MACE-MPA-0 (machine-learned potential) run on rhombohedral AlAgSe2 (space group R-3m, rhombohedral) (remark: without LO-TO splitting) finished: highest zone-center phonon = 300 cm⁻¹
DFT (PBEsol) run on tetragonal AgLaTe (space group P4/nmm, tetragonal), -1.5% uniaxial strain along [100] (remark: without LO-TO splitting) finished: highest zone-center phonon = 150 cm⁻¹
DFT (r2SCAN) run on monoclinic In2CaS3O (space group Cm, monoclinic), on the lattice of CaBi2S3O (remark: without LO-TO splitting) finished: highest zone-center phonon = 410 cm⁻¹
DFT (PBEsol) run on K2Na2MgZn3P4 (space group Fmm2) (remark: without LO-TO splitting) finished: highest zone-center phonon = 338 cm⁻¹
MACE-MPA-0 (machine-learned potential) run on K2CoF2Br2 (space group C2/m) (remark: without LO-TO splitting) finished: highest zone-center phonon = 440 cm⁻¹
hybrid DFT (HSE06) run on cubic BiSnCu (space group F-43m, cubic) (remark: without LO-TO splitting) finished: highest zone-center phonon = 107 cm⁻¹
rVV10 run on cubic Pd2TiMg (space group Fm-3m, cubic) (remark: without LO-TO splitting) finished: highest zone-center phonon = 275 cm⁻¹
hybrid DFT (HSE06) run on rhombohedral ordered Cd0.25Zn0.75O (space group R3m, rhombohedral), -1.6% biaxial strain in the (11-20) plane (remark: without LO-TO splitting) finished: highest zone-center phonon = 602 cm⁻¹
PET-OMat-S (machine-learned potential) run on orthorhombic Ir2VTaO8 (space group Immm, orthorhombic), +1% biaxial strain in the (001) plane, other dimensions held (remark: without LO-TO splitting) finished: highest zone-center phonon = 777 cm⁻¹
hybrid DFT (HSE06) run on monoclinic ordered Cu2CdSi0.5Ge0.5S4 (space group Pm, monoclinic) (remark: without LO-TO splitting) finished: highest zone-center phonon = 518 cm⁻¹
rVV10 run on trigonal TiGeS2Se2 (space group P-3m1, trigonal) (remark: without LO-TO splitting) finished: highest zone-center phonon = 333 cm⁻¹
PET-OMAD-S (machine-learned potential) run on trigonal Cd2BeSe3 (space group P3m1, trigonal) (remark: without LO-TO splitting) finished: highest zone-center phonon = 534 cm⁻¹
DFT-LDA run on orthorhombic FeTi3 (space group Immm, orthorhombic) (remark: without LO-TO splitting) finished: highest zone-center phonon = 310 cm⁻¹
r²SCAN+rVV10 run on trigonal GaTlTe2 (space group P3m1, trigonal) (remark: without LO-TO splitting) finished: highest zone-center phonon = 229 cm⁻¹
MACE-MPA-0 (machine-learned potential) run on alpha-Ta2C, -0.8% biaxial strain in the (11-20) plane (remark: without LO-TO splitting) finished: highest zone-center phonon = 596 cm⁻¹
PET-OMAD-S+D3(BJ) (machine-learned potential) run on rhombohedral ZnYPS (space group R-3m, rhombohedral) (remark: without LO-TO splitting) finished: highest zone-center phonon = 315 cm⁻¹
hybrid DFT (HSE06) run on orthorhombic AlWTi (space group Cmcm, orthorhombic) (remark: without LO-TO splitting) finished: highest zone-center phonon = 360 cm⁻¹
DFT (PBEsol) run on cubic Y3MgN (space group Pm-3m, cubic), +3% biaxial strain in the (001) plane (remark: without LO-TO splitting) finished: highest zone-center phonon = 394 cm⁻¹
PBEsol+D3(BJ) run on trigonal Al2Cd2Se5 (space group P-3m1, trigonal) (remark: without LO-TO splitting) finished: highest zone-center phonon = 464 cm⁻¹
DFT (r2SCAN) run on trigonal MoHf2SiC4 (space group P3m1, trigonal), +1.5% uniaxial strain along [1-100] (remark: without LO-TO splitting) finished: highest zone-center phonon = 779 cm⁻¹
DFT (PBEsol) run on orthorhombic NbTa5 (space group Cmmm, orthorhombic) (remark: without LO-TO splitting) finished: highest zone-center phonon = 190 cm⁻¹
DFT (r2SCAN) run on Nb2Fe (space group P-3m1), at 2.5 GPa (remark: without LO-TO splitting) finished: highest zone-center phonon = 264 cm⁻¹
DFT (PBEsol) run on tetragonal CoLuPO (space group P4/nmm, tetragonal), +0.75% biaxial strain in the (001) plane (remark: without LO-TO splitting) finished: highest zone-center phonon = 557 cm⁻¹
DFT (r2SCAN) run on trigonal In2Se (space group P-3m1, trigonal), -1.5% biaxial strain in the (11-20) plane, other dimensions held (remark: without LO-TO splitting) finished: highest zone-center phonon = 132 cm⁻¹
PET-OMat-S+D3(BJ) (machine-learned potential) run on ScTaO4 (space group C2/c), -3.6% biaxial strain in the (001) plane, other dimensions held (remark: without LO-TO splitting) finished: highest zone-center phonon = 856 cm⁻¹
r²SCAN+D3(BJ) run on 2H-SnS2 (space group P-3m1, trigonal) (remark: without LO-TO splitting) finished: highest zone-center phonon = 345 cm⁻¹; vs observed: highest zone-centre phonon 339 cm⁻¹ (single crystal, room-temperature far-infrared reflectivity)
DFT (PBEsol) run on In4NP2As (space group R3m), at 2 GPa (remark: without LO-TO splitting) finished: highest zone-center phonon = 499 cm⁻¹
DFT (r2SCAN) run on rhombohedral perovskite NbKO3, +1.6% biaxial strain in the (11-20) plane (remark: without LO-TO splitting) finished: highest zone-center phonon = 609 cm⁻¹; vs observed: unstrained NbKO3 (R3m): highest zone-centre phonon 600 cm⁻¹ (A1(TO) frequency)
hybrid DFT (HSE06) run on AlB2-type ZrB2, +3% shear strain between [0001] and [1-100] (remark: without LO-TO splitting) finished: highest zone-center phonon = 802 cm⁻¹
DFT (r2SCAN) run on TiPtAu (space group P4/nmm) (remark: without LO-TO splitting) finished: highest zone-center phonon = 263 cm⁻¹
DFT (PBEsol) run on tetragonal MgNaAsO4 (space group I-4, tetragonal), at 5 GPa (remark: without LO-TO splitting) finished: highest zone-center phonon = 840 cm⁻¹
DFT (PBEsol) run on cubic NiMo3 (space group Pm-3n, cubic), on the lattice of Ta3Ni (remark: without LO-TO splitting) finished: highest zone-center phonon = 200 cm⁻¹